Simulation summary

## Ni$_6$Ge$_2$Si (P$\bar{6}$, No. 174)
PBEsol results
remark: without LO-TO splitting
highest-frequency Γ mode without LO–TO splitting: 386 cm⁻¹

## LiCdBi (F$\bar{4}$3m, No. 216)
PET-OMAD-S (machine-learned potential) results
polycrystalline longitudinal sound velocity: 2.964 km/s
transverse acoustic velocity v$_T$ in polycrystalline form: 1.594 km/s
elastic-constant Debye temperature T$_D$: 178.6 K

## SnGe$_2$C$_5$ (R3m, No. 160)
PBEsol results
average DOS within approximately ±0.2 eV of the Fermi level: 0.103 states/eV per atom

## YNbO4 (F-43m)
PBEsol results
frequency of the lowest Γ-point optical mode (negative values denote imaginary frequencies): 48.24 cm⁻¹
average electronic part of the relative permittivity: 2.345
long-wavelength index of refraction (isotropic average): 1.531
double refraction (n$_e$ − n$_o$): 0.000

## VMoSi$_3$Ge (Cm, No. 8)
HSE12 results
volume: 13 Å^3/atom

## chalcopyrite ZnSnN$_2$, under 2.5 GPa
r2SCAN results
volume: 13 Å^3/atom

## CaPb$_3$F$_8$ (Pm$\bar{3}$m, No. 221)
PBEsol results
ε(0): 20

## Mg$_3$ZnO$_4$ (C2/m, No. 12)
optB88-vdW results
formation energy from the elements: -2.7 eV/atom

## rhombohedral BaTiO3 (R3m), -1.6% biaxial strain in the (11-20) plane
MACE-MPA-0 (machine-learned potential) results
volume: 13 Å^3/atom
measured: unstrained BaTiO3 (R3m): volume 12.84 Å³/atom (diffraction)

## stannite Zn2CuInS4 (I-42m)
r2SCAN+D3(BJ)-ATM results
remark: doubtful
average electronic part of the relative permittivity: 6.552
long-wavelength index of refraction (isotropic average): 2.560

## Al3GaC2O2 (Fmm2), -0.8% uniaxial strain along [010]
SCAN+rVV10 results
calculated smallest direct gap: 1.664 eV

## Ba2ZrTiN4 (P4mm)
MN15-L results
conduction-band effective mass: 0.33 m0

## VTi$_2$SiC$_4$ (P3m1, No. 156), -1.5% uniaxial deformation along [11$\bar{2}$0], cell otherwise fixed
LDA results
average DOS within approximately ±0.2 eV of the Fermi level: 0.368 states/eV per atom

## ZrCuGeSi (P4/nmm, No. 129)
SevenNet-l3i5 (machine-learned potential) results
elastic constant C$_{44}$: 59.79 GPa
Poisson's ratio (Hill): 0.316
polycrystalline longitudinal sound velocity: 5.380 km/s
transverse acoustic velocity v$_T$ in polycrystalline form: 2.791 km/s
elastic-constant Debye temperature T$_D$: 368.0 K

## PtNi$_3$Ge$_2$Si$_2$ (Amm2, No. 38)
SevenNet-0 (machine-learned potential) results
compression modulus: 159 GPa

## InPO4 (F-43m)
LDA results
compression modulus: 102 GPa
measured: InPO4 (Cmcm): bulk modulus 97 GPa (powder, synchrotron XRD in a diamond anvil cell)